{"compound": "KCrWF₇", "space_group": "#8", "method": "r²SCAN+U", "maximum local magnetic moment [Bohr magnetons]": 2.29, "μ_0M_s [T]": 0.00, "energy gain of the FM state over the most stable alternative spin configuration [meV per magnetic atom]": -34}
{"compound": "LiFe2Co4Al", "space_group": "P4/mmm", "method": "DFT (r2SCAN)", "maximum local magnetic moment [Bohr magnetons]": 2.86, "μ_0M_s [T]": 1.39, "absolute DOS spin polarization at EF [%]": 59, "energy gain of the FM state over the most stable alternative spin configuration [meV per magnetic atom]": 246}
{"compound": "CrV₂O₃", "space_group": "#123", "method": "DFT-PBE", "maximum local magnetic moment [Bohr magnetons]": 1.42, "μ_0M_s [T]": 0.00, "absolute DOS spin polarization at EF [%]": 0.0, "energy gain of the FM state over the most stable alternative spin configuration [meV per magnetic atom]": -72}
{"compound": "LaFe₂AsF₄", "space_group": "#12", "method": "r²SCAN+U", "maximum local magnetic moment [Bohr magnetons]": 3.20, "μ_0M_s [T]": 0.00, "energy gain of the FM state over the most stable alternative spin configuration [meV per magnetic atom]": -95.1}
{"compound": "Mn2FeIrAs2", "space_group": "P-4m2", "method": "DFT (r2SCAN)", "maximum local magnetic moment [Bohr magnetons]": 3.92, "μ_0M_s [T]": 0.62, "absolute DOS spin polarization at EF [%]": 48, "energy gain of the FM state over the most stable alternative spin configuration [meV per magnetic atom]": -126.5}
{"compound": "NaYMn₂O₆", "space_group": "#155", "method": "DFT (r2SCAN)", "maximum local magnetic moment [Bohr magnetons]": 2.39, "μ_0M_s [T]": 0.00, "energy gain of the FM state over the most stable alternative spin configuration [meV per magnetic atom]": -45}
{"compound": "RbUF₄", "space_group": "#57", "method": "DFT (r2SCAN)", "remark": "the magnetic order is undecided", "maximum local magnetic moment [Bohr magnetons]": 2.49, "μ_0M_s [T]": 0.33}
{"compound": "Li₃Co₅O₈", "space_group": "#10", "method": "r²SCAN+U", "maximum local magnetic moment [Bohr magnetons]": 2.52, "μ_0M_s [T]": 0.00, "energy gain of the FM state over the most stable alternative spin configuration [meV per magnetic atom]": -13}
{"compound": "Na₄MgMn₃As₄", "space_group": "#111", "method": "DFT-PBE", "maximum local magnetic moment [Bohr magnetons]": 3.74, "μ_0M_s [T]": 0.00}
{"compound": "LiMg2Mn5Ge4", "space_group": "P4mm", "method": "DFT (r2SCAN)", "maximum local magnetic moment [Bohr magnetons]": 4.20, "absolute DOS spin polarization at EF [%]": 23}
{"compound": "manganese sesquioxide", "space_group": "#60", "method": "r²SCAN+U", "maximum local magnetic moment [Bohr magnetons]": 3.30, "μ_0M_s [T]": 0.00, "energy gain of the FM state over the most stable alternative spin configuration [meV per magnetic atom]": -11.2, "lab value": "Mn2O3 (Pbca): ordered moment 4.2 μB (for Mn, 2 K, neutron powder diffraction)"}
{"compound": "Li₂MnN₂", "space_group": "#164", "method": "DFT (r2SCAN)", "maximum local magnetic moment [Bohr magnetons]": 2.59, "μ_0M_s [T]": 0.00, "energy gain of the FM state over the most stable alternative spin configuration [meV per magnetic atom]": -8}
{"compound": "CoMnFeO₄", "space_group": "#62", "method": "r²SCAN+U", "maximum local magnetic moment [Bohr magnetons]": 3.92, "μ_0M_s [T]": 0.93, "energy gain of the FM state over the most stable alternative spin configuration [meV per magnetic atom]": -79}
{"compound": "Na₅Mn₃O₈", "space_group": "#5", "method": "r²SCAN+U", "remark": "the magnetic order is undecided", "maximum local magnetic moment [Bohr magnetons]": 3.10, "μ_0M_s [T]": 0.00, "energy gain of the FM state over the most stable alternative spin configuration [meV per magnetic atom]": -1}
{"compound": "CuMnO₃", "space_group": "#204", "method": "DFT (r2SCAN)", "remark": "the magnetic order is undecided", "maximum local magnetic moment [Bohr magnetons]": 2.39, "μ_0M_s [T]": 0.56, "absolute DOS spin polarization at EF [%]": 37, "energy gain of the FM state over the most stable alternative spin configuration [meV per magnetic atom]": 0.0}
{"compound": "Mn₃Co₃NiSn", "space_group": "#25", "method": "DFT-PBE", "maximum local magnetic moment [Bohr magnetons]": 3.29, "μ_0M_s [T]": 1.59, "absolute DOS spin polarization at EF [%]": 83, "energy gain of the FM state over the most stable alternative spin configuration [meV per magnetic atom]": 82}